First-principles data

r2SCAN run on tetragonal Cd2 Hg1 S2 Te1 [I4̄m2], Sb atom occupying a Te lattice site (Sb_Te), 1 in 5 finished: lattice constant a = 4.312 Å, lattice constant c = 18.47 Å, mean distance from the doped site to its 4 nearest neighbours = 2.756 Å, change in volume per atom = -0.034 %
r2SCAN run on hexagonal Co2 Ga9 Sr1 [P6/mmm], Fe atom occupying a Co lattice site (Fe_Co), 1 in 4 finished: lattice constant a = 7.848 Å, lattice constant c = 3.849 Å, mean distance from the doped site to its 3 nearest neighbours = 2.267 Å, change in volume per atom = 0.177 %
HSE06 run on MnB2TiO6 [R-3] finished: lattice constant a = 4.702 Å, lattice constant c = 14.97 Å
r2SCAN+D3(BJ) run on monoclinic ordered InTe₀.₃₇₅Se₀.₃₇₅S₀.₂₅ [Pm], Zn atom occupying an In lattice site (Zn_In) (site 7 of 8), 1 in 16 finished: lattice constant a = 7.085 Å, lattice constant b = 4.102 Å, lattice constant c = 16.92 Å, mean distance from the doped site to its 4 nearest neighbours = 2.509 Å, change in volume per atom = -2.233 %
r2SCAN run on chalcopyrite CuBSe₂, Ti atom occupying a Cu lattice site (Ti_Cu), 1 in 8 finished: lattice constant a = 5.348 Å, lattice constant c = 9.629 Å, mean distance from the doped site to its 4 nearest neighbours = 2.487 Å, change in volume per atom = 1.751 %
PBEsol run on tetragonal Co1 Ir1 Mn4 Si2 [P4̄m2] finished: lattice constant a = 4.001 Å, lattice constant c = 5.659 Å
r2SCAN run on tetragonal Fe4 Mn1 Ni15 [P4/mmm] finished: lattice constant a = 3.524 Å, lattice constant c = 17.57 Å
r2SCAN run on trigonal In1 O8 Rb1 W2 [P3̄m1], P atom occupying an O lattice site (P_O) (1-fold site), 4.17% P finished: lattice constant a = 5.891 Å, lattice constant c = 7.615 Å, mean distance from the doped site to its nearest neighbour = 2.296 Å, change in volume per atom = 1.041 %
r2SCAN run on monoclinic Cu5 Ga7 Sc1 [C2] finished: lattice constant a = 10.05 Å, lattice constant b = 8.408 Å, lattice constant c = 5.125 Å
HSE06 run on rhombohedral ordered Cs₀.₅K₀.₅O₄Cl [R3̄m] finished: lattice constant a = 5.795 Å, lattice constant c = 22.20 Å, density = 2.862 g/cm³, mean distance to the nearest neighbour = 1.709 Å, mean distance from Cl to its 4 nearest neighbours = 1.432 Å
r2SCAN+D3(BJ) run on Ga2PbBr6 [R3] finished: lattice constant a = 6.873 Å, lattice constant c = 22.10 Å
HSE06 run on AgNCO [R-3], In substituting for Ag, 16.7% In finished: lattice constant a = 16.93 Å, lattice constant c = 5.831 Å, mean distance from the doped site to its 2 nearest neighbours = 2.559 Å, change in volume per atom = 11.92 %
HSE06 run on monoclinic AlNbO4 [C2/m], Sn substituting for Al, 1 in 6 finished: lattice constant a = 12.25 Å, lattice constant b = 3.796 Å, lattice constant c = 6.528 Å, mean distance from the doped site to its 6 nearest neighbours = 2.034 Å, change in volume per atom = 3.312 %
PBEsol run on M-YTaO4 [C2/c], Cr substituting for Y, 1 in 4 finished: lattice constant a = 6.866 Å, lattice constant b = 10.86 Å, lattice constant c = 4.973 Å, mean distance from the doped site to its 8 nearest neighbours = 2.326 Å, change in volume per atom = -2.713 %
r2SCAN run on orthorhombic Ca1 O4 Ti2 [Cmcm], Cd atom occupying a Ti lattice site (Cd_Ti), 1 in 12 finished: lattice constant a = 3.082 Å, lattice constant b = 9.783 Å, lattice constant c = 10.10 Å, mean distance from the doped site to its 6 nearest neighbours = 2.232 Å, change in volume per atom = 1.814 %
PBEsol run on cubic Gd2 O7 Ti2 [Fd3̄m], Ce atom occupying a Gd lattice site (Ce_Gd), 1 in 8 (remark: doubtful) finished: lattice constant a = 10.14 Å, mean distance from the doped site to its 2 nearest neighbours = 2.220 Å, change in volume per atom = 0.511 %
r2SCAN run on tetragonal Te1 Zr3 [P4/mmm], Se atom occupying a Te lattice site (Se_Te), 1 in 8 finished: lattice constant a = 3.726 Å, lattice constant c = 6.438 Å, mean distance from the doped site to its 10 nearest neighbours = 3.055 Å, change in volume per atom = -0.928 %
r2SCAN run on chalcopyrite CdSiAs₂ [I4̄2d], W atom occupying a Cd lattice site (W_Cd), 1 in 8 finished: lattice constant a = 5.856 Å, lattice constant c = 11.09 Å, mean distance from the doped site to its 4 nearest neighbours = 2.455 Å, change in volume per atom = -0.852 %
r2SCAN run on rhombohedral Ir2 La6 Rh1 Ru1 [R3], Y atom occupying a La lattice site (Y_La) (site 2 of 2), 1 in 18 finished: lattice constant a = 7.215 Å, lattice constant c = 19.47 Å, mean distance from the doped site to its 4 nearest neighbours = 2.860 Å, change in volume per atom = -0.748 %
r2SCAN run on Ir5Rh [Amm2] finished: lattice constant a = 4.410 Å, lattice constant b = 2.726 Å, lattice constant c = 14.15 Å
r2SCAN run on Mg4In3 [P63/m], Si substituting for In, 8.33% Si finished: lattice constant a = 8.347 Å, lattice constant c = 5.312 Å, mean distance from the doped site to its 12 nearest neighbours = 3.138 Å, change in volume per atom = -0.124 %
r2SCAN run on orthorhombic Ga1 Hf5 [Cmmm] finished: lattice constant a = 4.348 Å, lattice constant b = 13.25 Å, lattice constant c = 4.322 Å, density = 12.84 g/cm³, mean distance to the nearest neighbour = 3.062 Å, shortest distance between two atoms = 3.060 Å
PBEsol run on monoclinic Fe3 Ni6 Pd1 [P2₁/m] finished: lattice constant a = 6.650 Å, lattice constant b = 4.066 Å, lattice constant c = 8.705 Å, density = 9.350 g/cm³, mean distance to the nearest neighbour = 2.442 Å, β of the conventional cell = 109.1 °
r2SCAN run on orthorhombic N7 Nb4 Ta3 [Amm2], C atom occupying a N lattice site (C_N) (site 1 of 7), 7.14% C finished: lattice constant a = 2.877 Å, lattice constant b = 2.950 Å, lattice constant c = 35.85 Å, mean distance from the doped site to its 6 nearest neighbours = 2.230 Å, change in volume per atom = 0.362 %
r2SCAN run on cubic Al15 Rh16 Sb1 [Fm3̄m] finished: lattice constant a = 11.99 Å
r2SCAN run on monoclinic Ag1 Cu3 [C2/m], Pd atom occupying a Cu lattice site (Pd_Cu) (next to 4 Ag and 8 Cu), 5.56% Pd finished: lattice constant a = 8.700 Å, lattice constant b = 2.682 Å, lattice constant c = 4.613 Å, mean distance from the doped site to its 12 nearest neighbours = 2.665 Å, change in volume per atom = 1.338 %
r2SCAN run on SrMnSn [P4/nmm] finished: lattice constant a = 4.677 Å, lattice constant c = 7.697 Å; vs expt.: a = 4.65, c = 7.74 Å (diffraction)
r2SCAN run on In2GaPAs2 [P3m1], Sn substituting for In (site 3 of 4), 1 in 12 finished: lattice constant a = 4.190 Å, lattice constant c = 20.43 Å, mean distance from the doped site to its 4 nearest neighbours = 2.576 Å, change in volume per atom = 0.945 %
r2SCAN run on tetragonal ordered SnMgS₁.₅Te₀.₅ [P4mm] finished: lattice constant a = 3.802 Å, lattice constant c = 14.21 Å, density = 4.121 g/cm³, mean distance to the nearest neighbour = 2.676 Å, mean distance from Sn to its 4 nearest neighbours = 2.891 Å
r2SCAN+D3(BJ) run on Ta2PdS6 [C2/m] finished: lattice constant a = 11.84 Å, lattice constant b = 3.275 Å, lattice constant c = 9.965 Å; vs expt.: a = 11.787, b = 3.272, c = 9.971 Å (diffraction, on the paper's own axes)
r2SCAN run on orthorhombic ordered Ga₀.₂₅Al₀.₇₅As [Pmm2], Cd atom occupying an Al lattice site (Cd_Al) (site 1 of 2), 1 in 12 finished: lattice constant a = 4.028 Å, lattice constant b = 8.059 Å, lattice constant c = 5.701 Å, mean distance from the doped site to its 4 nearest neighbours = 2.598 Å, change in volume per atom = 1.220 %
r2SCAN run on monoclinic Au2 In1 Sb1 [Pm] finished: lattice constant a = 4.126 Å, lattice constant b = 3.936 Å, lattice constant c = 5.611 Å